Calculations on TaNb2N3 (space group #164) with DFT (PBEsol) yield a cell length a of 3.088 Å, a unit-cell edge length c of 7.629 Å, a ρ of 10.77 g cm⁻³ and a mean nearest-neighbour distance of 2.182 Å.
With r2SCAN meta-GGA, we obtain for Ge2Sb2S2Te3 (space group #8) (at 6 GPa) a cell length a of 12.55 Å, a unit-cell edge length b of 5.725 Å, a unit-cell edge length c of 8.918 Å, a ρ of 6.085 g cm⁻³, a d_max from Sb to its first coordination shell of 3.052 Å and a volume strain εV of -15.88 %.
With DFT (PBEsol), we obtain for HfSiC2 (space group #186) (-2.25% biaxial strain in the (0001) plane) a cell length a of 3.269 Å, a unit-cell edge length c of 10.93 Å, a ρ of 7.569 g cm⁻³, a mean nearest-neighbour distance of 1.936 Å, a shortest C–X distance (X in the first shell) of 1.860 Å and a d_max from C to its first coordination shell of 2.233 Å.
As measured, YTaO4 (M' monoclinic, P2/c) has a density of 7.55 g/cm³ (lightly doped phosphor). As measured, YTaO4 (P2/c) has a = 5.109, c = 5.296 Å (powder, synchrotron X-ray diffraction, on the paper's own axes). With DFT (PBEsol), we obtain for M'-YTaO4 (space group P2/c) (+1.5% biaxial strain in the (100) plane) a cell length a of 5.054 Å, a unit-cell edge length b of 5.503 Å, a unit-cell edge length c of 5.366 Å, a ρ of 7.482 g cm⁻³, a mean nearest-neighbour distance of 1.982 Å and a shortest O–X distance (X in the first shell) of 1.877 Å.
Calculations on InGaN2 (space group #8) with DFT (PBEsol) yield a cell length a of 12.33 Å, a unit-cell edge length b of 3.347 Å, a unit-cell edge length c of 5.840 Å, a ρ of 6.623 g cm⁻³, a mean nearest-neighbour distance of 1.999 Å and a β (conventional cell) of 117.8 degrees.
With DFT (PBEsol), we obtain for Li3V3S5Se (space group #8) (-0.75% biaxial strain in the (001) plane) a cell length a of 17.00 Å, a unit-cell edge length b of 3.272 Å, a unit-cell edge length c of 6.322 Å, a ρ of 3.898 g cm⁻³, a mean nearest-neighbour distance of 2.363 Å and a shortest S–X distance (X in the first shell) of 2.226 Å.
With DFT-LDA, we obtain for TiNbSi4 (space group #22) a cell length a of 4.757 Å, a unit-cell edge length b of 8.211 Å, a unit-cell edge length c of 8.543 Å, a ρ of 5.038 g cm⁻³ and a mean nearest-neighbour distance of 2.524 Å.
In experiments on GeSe (Fm-3m), a = 5.73 Å (high-temperature cubic B1). In experiments on GeSe (Pnma), the density is 5.6 g/cm³. With DFT-LDA, we obtain for cubic germanium(II) selenide a cell length a of 5.516 Å, a ρ of 6.001 g cm⁻³ and a mean nearest-neighbour distance of 2.758 Å.